First-principles data

Task: estimate the LDA (VWN)+U result for rhombohedral Bi2MnTe4 (R-3m).
Answer: total magnetic moment per atom 0.71 μB/atom

Task: estimate the SCAN result for Pb2FeNbO6 (P4/mmm).
Answer: total magnetic moment per atom 0.48 μB/atom

Task: estimate the GGA-PBEsol result for monoclinic FeMoSi2 (P21) (applied [010]–[100] shear of +1.5%).
Answer: total magnetic moment per atom 0.07 μB/atom

Q: What does revPBE give for monoclinic O4TiV (C2/c)?
A: The total magnetic moment per atom is 0.17 μB/atom.

Task: estimate the HSE06 result for an isolated sheet of BrCrS.
Answer: total magnetic moment per atom 1.00 μB/atom

Q: What does r²SCAN give for L12 Fe3Pd (Pm-3m)?
A: The total magnetic moment per atom is 2.30 μB/atom.

Task: estimate the PBE+U result for monoclinic BaFe4O6 (C2/m).
Answer: total magnetic moment per atom 0.00 μB/atom

Q: What does GGA-PBE give for orthorhombic AsCs2PTi (Immm) (constrained to the Cs2ZrPAs lattice)?
A: The total magnetic moment per atom is 0.20 μB/atom.

Task: estimate the PBE+U result for CaScMn2O6 (Pmn21).
Answer: total magnetic moment per atom 0.70 μB/atom

Q: What does HSE03 give for an isolated sheet of Cl2Mn (remark: not the ground state)?
A: The total magnetic moment per atom is 1.67 μB/atom.

Q: What does GGA-PBE give for La2RuInO6 (I4/m)?
A: The total magnetic moment per atom is 0.10 μB/atom.

Q: What does r²SCAN give for tetragonal Cd3Mn2O7 (I4/mmm)?
A: The total magnetic moment per atom is 0.00 μB/atom.

Task: estimate the GGA-PBEsol result for CoZnO2 (P3m1) (spins alternating (10-10) planes).
Answer: total magnetic moment per atom 0.00 μB/atom

Q: What does rev-vdW-DF2 give for MoReS4 (P-6m2)?
A: The total magnetic moment per atom is 0.06 μB/atom.

Task: estimate the LAK result for tetragonal Co5Mn2Ni (P4/mmm).
Answer: total magnetic moment per atom 2.04 μB/atom

Q: What does GGA-PBE give for VCoP2S6 (C2)?
A: The total magnetic moment per atom is 0.00 μB/atom.

Task: estimate the GGA-PBE result for orthorhombic Co2FeSn3 (Cmmm) (under uniaxial strain of +1% in the [100] direction, other dimensions fixed).
Answer: total magnetic moment per atom 0.27 μB/atom

Task: estimate the PBE+D3(BJ) result for CuCdSn2O6 (R3).
Answer: total magnetic moment per atom 0.10 μB/atom

Task: estimate the LDA result for cubic NiO6Sr2W (remark: doubtful: the run may have ended in a false, metastable or unconverged electronic or spin state).
Answer: total magnetic moment per atom 0.00 μB/atom

Task: estimate the AM05 result for H4CoO2BrCl (Cm) (spins alternating (010) planes).
Answer: total magnetic moment per atom 0.00 μB/atom

Q: What does WC give for hexagonal MoReTe4 (P-6m2)?
A: The total magnetic moment per atom is 0.06 μB/atom.

Q: What does GGA-PBEsol give for cubic AlCo2W (Fm-3m) (alternating spin-up and spin-down (110) planes)?
A: The total magnetic moment per atom is 0.00 μB/atom.

Q: What does GGA-PBE give for C38-type AlGeMn?
A: The total magnetic moment per atom is 0.63 μB/atom.
Experimentally, it has a net moment of 0.567 μB/atom (extrapolated to 0 K, by magnetisation measurements, on a single crystal).

Q: What does LDA give for orthorhombic Co2NiSi2V (Pmc21) (biaxially strained by +2.4% in the (001) plane)?
A: The total magnetic moment per atom is 0.33 μB/atom.

Task: estimate the GGA-PBEsol result for orthorhombic O6PbRuSnZr (Imm2).
Answer: total magnetic moment per atom 0.20 μB/atom

Task: estimate the r²SCAN+rVV10 result for TiPtTe4 (P2/m).
Answer: total magnetic moment per atom 0.04 μB/atom

Task: estimate the revPBE result for tetragonal GdSb (I4/mmm).
Answer: total magnetic moment per atom 0.00 μB/atom

Task: estimate the LDA result for rhombohedral AgCrSeTe (R3m) (biaxially strained by +3% in the (0001) plane).
Answer: total magnetic moment per atom 0.75 μB/atom

Task: estimate the r²SCAN+rVV10 result for orthorhombic AlCoO6Sb2 (Pmm2).
Answer: total magnetic moment per atom 0.40 μB/atom

Task: estimate the LDA result for GdRu2 (Fd-3m) (+2.4% biaxial strain in the (001) plane, other dimensions held).
Answer: total magnetic moment per atom 2.25 μB/atom
In experiments on unstrained GdRu2 (MgZn2 type, P63/mmc), the saturation moment per atom is 2.1 μB (0 K).

Task: estimate the r²SCAN result for orthorhombic Fe2Mn2N (Cmmm).
Answer: total magnetic moment per atom 2.06 μB/atom

Q: What does WC give for monoclinic Fe2NiPt (P2/m) (+1.5% [010] uniaxial strain)?
A: The total magnetic moment per atom is 1.65 μB/atom.